First-principles data

[GW (G₀W₀@PBE)] hafnium(IV) oxide (HfO2) [P-3m1, no. 164]: calculated E_g = 6.37 eV [experiment: HfO2 (phase not stated): band gap = 6.0 eV (gate dielectric)]
[PBE] PtPdSi2 [Pmn21, no. 31], -1% [010] uniaxial strain: calculated E_g = 0.00 eV
[GW (G₀W₀@LDA)] cubic perovskite barium zirconium oxide: calculated E_g = 4.84 eV [experiment: band gap = 5.0 eV (perovskite, powder, optical spectroscopy)]
[PBE] Zn2HfPbO6 [R3, no. 146]: calculated E_g = 1.67 eV
[mBJ+SOC] lead monosulfide (PbS) [F-43m, no. 216]: calculated E_g = 1.56 eV [experiment: PbS (phase not stated): band gap = 0.41 eV (bulk crystal)]
[r²SCAN+D3(BJ)-ATM] AgAlTe2 [Amm2]: calculated E_g = 0.00 eV [experiment: AgAlTe2 (chalcopyrite, I-42d): band gap = 2.27 eV (direct)]
[HSE06] cubic caesium lead fluoride [Pm-3m, no. 221]: calculated E_g = 4.00 eV
[PBE0@PBE] h-BN [P63/mmc]: calculated E_g = 5.49 eV [experiment: band gap = 5.8 eV (hexagonal, 298 K)]
[PBE] Ag3AuCu2Sn2 [Amm2, no. 38], -1.5% biaxial strain parallel to (001): calculated E_g = 0.00 eV
[HSE06] MgHgSeTe [P3m1]: calculated E_g = 0.73 eV
[PBEsol+D3] β-trisilicon tetranitride: calculated E_g = 4.03 eV [experiment: Si3N4 (amorphous): band gap = 5.0 eV (approximate value)]
[HSE06@PBE] aluminum orthotantalate (AlTaO4) [Pnc2, no. 30]: calculated E_g = 5.62 eV